DFT results

With EAM (force field), we obtain for Pd5Pb in R32 (remark: without LO-TO splitting) an ω_max(Γ) of 173 1/cm.

Calculations on CaO2Sr in Pnma with r2SCAN meta-GGA yield a wavenumber of the lowest-lying optical phonon at the Brillouin zone centre (negative if imaginary) of 11.23 1/cm, an average ε∞ of 3.531 and a mean long-wavelength refractive index of 1.879.

Calculations on Be5SSe4 in R3m with SevenNet-l3i5+D3(BJ) (machine-learned potential) yield a ΔHf of -0.86 eV atom⁻¹.

With DFT (PBEsol), we obtain for LaO4P in I4_1/a (on the lattice of LaAsO4) a wavenumber of the lowest-lying optical phonon at the Brillouin zone centre (negative if imaginary) of 88.63 1/cm, an average ε∞ of 3.816, a mean long-wavelength refractive index of 1.953 and a signed birefringence (nε − nω) of 0.002. Experimentally, unstrained LaO4P (monazite, P21/c) has a refractive index of 1.84 (at 589 nm, greatest principal value).

Calculations on Bi2Na3SbTe6 in C2/m with AM05 (remark: doubtful: it includes the strain energy of another functional's geometry) yield a ΔHf of -0.49 eV atom⁻¹.

With mBEEF, we obtain for MgZn5 in P-6m2 a density of states within about 0.2 eV of the Fermi energy of 0.249 states/eV per atom.

With r2SCAN meta-GGA, we obtain for SnTe2Zn in P3m1 a calculated min. direct gap of 0.545 eV.

Calculations on wurtzite AsGa (-3% biaxial strain in the (11-20) plane) with r2SCAN meta-GGA yield an atomic volume of 21.8 Å3/atom. In experiments on unstrained AsGa (F-43m), the volume is 22.59 Å³/atom (diffraction).

Calculations on KNa2BiO4 in I-42m with HLE17 yield a CBM effective mass of 0.92 m_e.

Calculations on InGa3AsSb3 in R3m (-1.5% biaxial strain in the (0001) plane) with DFT (PBEsol) yield a density of states within about 0.2 eV of the Fermi energy of 0.070 states/eV per atom, a strain energy per atom of 4.476 meV atom⁻¹ and an average in-plane normal stress (+ tensile, − compressive) of -1.688 GPa.

With rVV10, we obtain for Mo2ReS4SeTe in Cm an atomic volume of 20.2 Å3/atom.

With r2SCAN+SOC, we obtain for Hf2N6Ti3Zr in C2/m (+1.6% uniaxial strain along [100], other dimensions held) a calculated band gap of 0.00 eV.

With PET-OMat-S (machine-learned potential), we obtain for C2Mn3Sn2V in P3m1 a G_VRH of 59.96 GPa, a VRH Young's modulus of 154.5 GPa, an elastic constant C11 of 219.7 GPa, an elastic constant C12 of 87.07 GPa, an elastic constant C13 of 70.83 GPa and an elastic constant C33 of 202.1 GPa.

With DFT (PBEsol), we obtain for BaLaGa2Ge2 in P-3m1 a density of states within about 0.2 eV of the Fermi energy of 0.469 states/eV per atom, a G_VRH of 43.73 GPa, a VRH Young's modulus of 104.5 GPa, an elastic constant C11 of 128.2 GPa, an elastic constant C12 of 26.30 GPa and an elastic constant C13 of 33.43 GPa.

With TPSS, we obtain for As2BaFe4P2Sr in Amm2 (remark: doubtful: it includes the strain energy of another functional's geometry) a ΔHf of -0.65 eV atom⁻¹.

Calculations on CaPtPb2O6 in Cmmm (at 5 GPa) with HSE06 hybrid DFT yield an atomic volume of 13.4 Å3/atom.

With mBEEF, we obtain for zinc-blende CdSe in F-43m (+2% uniaxial strain along [110]) a strain energy per atom of 1.559 meV atom⁻¹ and a uniaxial stress (+ tensile, − compressive) of 0.993 GPa.

With r2SCAN meta-GGA, we obtain for Fe2Ge2La in I4/mmm (+1.6% uniaxial strain along [100], other dimensions held) (remark: without LO-TO splitting) an ω_max(Γ) of 312 1/cm.

Calculations on SnZrCl6 in R-3 with r2SCAN meta-GGA yield a CBM effective mass of 0.70 m_e.

Calculations on ZnSb2Se in R3m with r2SCAN+D3(BJ) (remark: without LO-TO splitting) yield an ω_max(Γ) of 219 1/cm.

Calculations on In2O3S3Si2 in P1 with SevenNet-0 (machine-learned potential) yield an atomic volume of 18.1 Å3/atom.

Calculations on Al3GaS4Se2 in Cm with SevenNet-0 (machine-learned potential) yield a G_VRH of 15.91 GPa, a VRH Young's modulus of 39.64 GPa, a Poisson's ratio (Hill) of 0.245, a longitudinal sound velocity vl (polycrystalline) of 4.095 km s⁻¹, an aggregate shear-wave velocity VS of 2.378 km s⁻¹ and a θD from the mean sound velocity of 265.9 K.

With DFT (PBEsol), we obtain for Au2SbSn in Pm a wavenumber of the lowest-lying optical phonon at the Brillouin zone centre (negative if imaginary) of 40.75 1/cm, an electron-phonon coupling constant λ of 0.706 and an electronic mean free path at T = 300 K of 7.080 nm.

With MACE-MPA-0 (machine-learned potential), we obtain for AgBiOTe in P4/nmm (remark: without LO-TO splitting) an ω_max(Γ) of 357 1/cm.

Calculations on Be4Hg2S3Se3 in P3m1 with r2SCAN+D4 (remark: doubtful: it includes the strain energy of another functional's geometry) yield a ΔHf of -0.71 eV atom⁻¹.

Calculations on NiRuSi2 in Cm with optB88-vdW yield a calculated band gap of 0.00 eV.

Calculations on Hg5MgSe4Te2 in P3m1 (-2% biaxial strain in the (0001) plane) with DFT (PBEsol) yield a calculated band gap of 0.00 eV.

Calculations on Al3Cu3Hf3Ir2Ni in Imm2 with MACE-MPA-0 (machine-learned potential) yield a G_VRH of 35.41 GPa, a VRH Young's modulus of 99.28 GPa, a highest Γ-point phonon frequency of the simulation cell of 284.9 1/cm, an E_mix (ref. HfIrCuAl and HfNiCuAl, both F-43m) of -7.523 meV atom⁻¹, a Poisson's ratio (Hill) of 0.402 and a longitudinal sound velocity vl (polycrystalline) of 4.347 km s⁻¹.

Calculations on SnGe5C2 in Cmm2 (at 4 GPa) with DFT (PBEsol) (remark: doubtful: the cell's symmetry or starting geometry may have kept it from a lower structure) yield a cell parameter a of 7.021 Å, a b-axis length of 7.375 Å, a length of lattice vector c of 5.334 Å, a mass density of 6.082 g/cc, a mean nearest-neighbor separation of 2.151 Å and a smallest first-neighbour distance of germanium of 2.052 Å.

With DD-r2SCANH, we obtain for Au3NbSe2Te2 in Cmm2 a calculated band gap of 1.50 eV.

Calculations on AsGa4N3 in P3m1 (+3% biaxial strain in the (10-10) plane) with MS-PBEl yield a density of states within about 0.2 eV of the Fermi energy of 0.096 states/eV per atom.

With DFT (PBEsol), we obtain for B2CaRh2 in Fddd an electron-phonon coupling constant λ of 0.218 and an electronic mean free path at T = 300 K of 10.70 nm.